Computed values

crystal  space group  system  functional  remark  volume [Å³/atom]  measured
Ge4S3Se  P4/mmm  -  MACE-MPA-0 (machine-learned potential)  -  20.9  -
Nb2VMn3  P4/mmm  +1% biaxial strain in the (110) plane  SOGGA  -  13.1  -
Sr2As2O2Te3  C2/m  -  SevenNet-l3i5 (machine-learned potential)  -  26.7  -
ZrYSb2  C2/m  -  PET-MAD-S 1.6 (machine-learned potential)  -  27.0  -
Pd2Pt  Cmcm  -  DFT-PBEsol  -  14.7  -
Al2GaScN4  P-42m  +0.5% (001) biaxial strain  DFT-r2SCAN  -  11.7  -
galena (PbS)  -  +2% (111) biaxial strain  WC  -  26.5  unstrained PbS (Fm-3m): volume = 25.86 Å³/atom (120 K, diffraction)
Sn2TiHf5  I4/mmm  -  GAM  -  21.2  -
MgCsSbCl6  P312  -  PET-OMat-S (machine-learned potential)  -  35.1  -
Co2SiGe2  P-3m1  -  DFT-r2SCAN  -  12.8  -
WCu3  Pm-3m  -  HSE03  doubtful  13.3  -
PbAlO3  P-31m  ε_[11-20] = +1%, uniaxial  DFT-HSE06  -  14.8  -
rock-salt InN  Fm-3m  +3% uniaxial strain along [110]  DFT-PBEsol  -  12.7  unstrained InN (P63mc): volume = 15.39 Å³/atom (diffraction)
TaV2N3  R32  -  PET-OMat-S (machine-learned potential)  -  9.4  -
GaAl3Mo4Zr4  Amm2  -1.2% (001) biaxial strain  DFT-HSE06  -  17.6  -
NbCsCl6  R-3m  -  r2SCAN+D3(BJ)  -  31.3  -
BiAgO2  P2_1/m  -  DFT-r2SCAN  -  17.9  -
Ga2Ni2Ba  I4/mmm  -  vdW-DF-cx  doubtful: it relaxed to a cell whose proportions differ from the given one's by over 8%  18.4  -
TiY3N4  Cmmm  -  DFT-r2SCAN  -  13.2  -
Ga2MgGeN4  I-42m  ε_[001] = -1.5%, uniaxial  PET-OMat-S (machine-learned potential)  -  11.9  -
C54 TiSi2  -  -  DFT-HSE06  -  13.9  volume = 14.14 Å³/atom (diffraction)
GeSiCSn  P3m1  -  SCAN+rVV10  -  18.3  -
SnPt2MgSr  I-4m2  -  DFT-r2SCAN  -  22.2  -
BiAgSTe  R3m  -  DFT-PBEsol  -  24.5  -